Simulation summary

[DFT (LDA)] AlBN2 (space group Pmm2): harmonic mean of the directional hole effective masses = 1.679 m₀
[DFT-PBEsol] ordered In0.5Al0.5P0.5Sb0.5 (space group No. 160), +2% biaxial strain in the (0001) plane, other dimensions held (remark: without LO-TO splitting): top zone-centre optical mode = 397 cm-1
[DFT-PBEsol] cubic diamond (carbon): compression modulus = 451 GPa; vs experiment: bulk modulus = 420 GPa (diamond, single crystal)
[revPBE] ordered ZnSe0.5Te0.5 (space group No. 156): computed minimum vertical band gap = 0.557 eV; vs experiment: ZnSe0.5Te0.5 (alloy, F-43m): band gap = 2.3 eV
[DFT-PBE] ordered Hf0.5Ti0.5O2 (space group No. 109), at 15 GPa: average volume per atom = 11.0 Å^3/atom
[DFT-PBE] CoNiAl2 (space group No. 123): a-axis length = 2.892 Å, lattice parameter c = 5.691 Å, ρ_calc = 5.987 g/cm3, average nearest-neighbor distance ⟨dNN⟩ = 2.484 Å, smallest first-neighbour distance of aluminum = 2.476 Å, maximum first-shell bond length around aluminum = 2.897 Å
[BLYP] tetragonal PbTiO3 (space group P4mm): E_form = -2.52 eV atom⁻¹; vs experiment: formation enthalpy = -1198.7 kJ/mol (macedonite, 298.15 K)
[DFT (LDA)] AuBe (space group No. 166): computed bandgap energy = 0.00 eV; vs experiment: AuBe (P213): band gap = 0 eV (a metal, no gap)
[DFT-PBEsol] ordered Mg0.5Zn0.5O (space group No. 8), at 6 GPa: average volume per atom = 11.4 Å^3/atom
[MACE-MPA-0+D3(BJ) (machine-learned potential)] SnGeSiN4 (space group No. 11): average volume per atom = 13.1 Å^3/atom
[DFT (LDA)] TiMoH (space group No. 8): E_form = -0.30 eV atom⁻¹
[PBE+D3(BJ)] LiInPCl (space group No. 160), at 8 GPa: a-axis length = 3.803 Å, lattice parameter c = 17.14 Å, ρ_calc = 4.366 g/cm3, average nearest-neighbor distance ⟨dNN⟩ = 2.469 Å, smallest first-neighbour distance of chlorine = 2.488 Å, maximum first-shell bond length around chlorine = 2.488 Å
[DFT-PBEsol] VSnS4 (space group No. 65): average volume per atom = 20.2 Å^3/atom
[DFT-r2SCAN] Ta3S4 (space group No. 12), +1% uniaxial strain along [100]: density of states within about 0.2 eV of the Fermi energy = 0.391 states/eV per atom
[DFT-PBEsol] R-niobium pentoxide (space group No. 12): average volume per atom = 13.9 Å^3/atom; vs experiment: volume = 14.64 Å³/atom (diffraction)
[PBE+D3(BJ)] SnReS3Se (space group P3m1), -0.75% biaxial strain in the (0001) plane: average volume per atom = 20.1 Å^3/atom
[SevenNet-0 (machine-learned potential)] Ga2AlAs2Sb (space group P3m1): lowest Γ-point phonon frequency excluding acoustic modes (imaginary reported as negative) = 47.75 cm-1
[DFT-PBEsol] IrCoAl4 (space group No. 65), -0.75% uniaxial strain along [100]: a-axis length = 5.377 Å, length of lattice vector b = 8.395 Å, lattice parameter c = 4.177 Å, ρ_calc = 6.324 g/cm3, average nearest-neighbor distance ⟨dNN⟩ = 2.473 Å, smallest first-neighbour distance of iridium = 2.492 Å
[rev-vdW-DF2] ordered Sn0.5Ge0.5Se0.5Te0.5 (space group No. 26), +2% biaxial strain in the (100) plane, other dimensions held: energy relative to the unstrained structure = 3.343 meV atom⁻¹, average in-plane stress (tensile positive) = 0.952 GPa
[rev-vdW-DF2] Sc2Y2AlN5 (space group No. 160) (remark: doubtful: it includes the strain energy of another functional's geometry): E_form = -1.83 eV atom⁻¹
[DFT (LDA)] AgPbSi (space group No. 194) (remark: doubtful): density of states within about 0.2 eV of the Fermi energy = 0.401 states/eV per atom
[DFT (LDA)] Ga6AlSb7 (space group Imm2), at 1.5 GPa: computed bandgap energy = 0.49 eV
[DFT-PBEsol] ordered GaP0.5As0.5 (space group No. 156), +2.4% biaxial strain in the (0001) plane (remark: without LO-TO splitting): top zone-centre optical mode = 342 cm-1
[PET-OMAD-S (machine-learned potential)] VMoS5 (space group No. 107) (remark: without LO-TO splitting): top zone-centre optical mode = 527 cm-1